| compound | space group | case | observed | method | remark | result |
|---|---|---|---|---|---|---|
| Li$_2$BeBr$_4$ | I$\bar{4}$2m | - | - | HSE06 hybrid DFT | - | calculated VBM–CBM gap 6.30 eV |
| Ga$_2$CuAgO$_4$ | P$\bar{6}$m2 | -3.6% biaxial (0001) strain at constant perpendicular cell length | - | DFT (PBEsol) | - | elastic strain energy 33.77 meV per atom; average in-plane stress (tensile positive) -14.34 GPa |
| Mo$_2$YLaN$_6$ | Pm | ε_[001] = -1.2%, uniaxial | - | r2SCAN meta-GGA | - | V/N 16.0 A^3/atom |
| triclinic GaAlIn4As4Sb2 | P1 | - | - | DFT (PBEsol) | doubtful: it relaxed to a cell whose proportions differ from the given one's by over 8% | B$_0$ 54 GPa |
| ordered Zr$_{0.5}$Ti$_{0.5}$Au$_4$ | P4/m | - | - | PBEsol+SOC | doubtful | density of states within about 0.2 eV of the Fermi energy 0.516 states/eV per atom |
| Zn$_4$SSe$_2$Te | I$\bar{4}$2m | ε_[001] = -1%, uniaxial | - | r2SCAN meta-GGA | - | unit-cell edge length a 5.732 Å; lattice constant c 11.28 Å; mass density 5.190 g/cm³; average nearest-neighbor distance ⟨d$_{NN}$⟩ 2.410 Å; minimum first-shell distance around Te 2.610 Å; distance from Te to its farthest first-shell neighbor 2.610 Å |
| Al$_2$GaN$_2$P | Cm | - | - | DFT (PBEsol) | - | density of states within about 0.4 eV of the Fermi energy 0.111 states/eV per atom; highest Γ-point phonon frequency of the simulation cell 700.3 cm⁻¹ |
| fergusonite NbLaO$_4$ | - | - | highest zone-centre phonon 803 cm⁻¹ (at room temperature, by Raman spectroscopy, on a polycrystal) | DFT (PBEsol) | without LO-TO splitting | maximum zone-center phonon frequency (no LO-TO splitting) 783 cm⁻¹ |
| CdPt$_2$CaSr | Imm2 | - | - | HSE06 hybrid DFT | - | calculated VBM–CBM gap 0.00 eV |
| Cd2AgAlTe4 | I-42m | - | - | PET-OMAD-S (machine-learned potential) | - | V/N 32.1 A^3/atom |
| SnGe$_3$Si$_8$ | P3m1 | - | - | HISS+SOC | - | average electron effective mass 0.27 m0 |
| Bi$_4$Se$_3$STe$_2$ | Pm | - | - | r2SCAN+D3(BJ) | - | highest Γ-point phonon frequency of the simulation cell 217.6 cm⁻¹; ΔH$_{mix}$ relative to Bi$_2$Se$_2$Te (R$\bar{3}$m) and Bi$_2$S$_2$Te (R$\bar{3}$m) 0.533 meV per atom |